{"formula": "CuInTe2", "sg": "I-42d", "xc": "optB86b-vdW", "elastic modulus C33 [GPa]": 61.3, "elastic modulus C44 [GPa]": 25.8, "elastic modulus C66 [GPa]": 26.5}
{"formula": "yttrium iron garnet (Y3Fe5O12)", "measured": "C44 = 76.6 GPa (298 K, ultrasonic velocities)", "xc": "r²SCAN0", "elastic modulus C33 [GPa]": 290, "elastic modulus C44 [GPa]": 83.3, "elastic modulus C66 [GPa]": 83.3}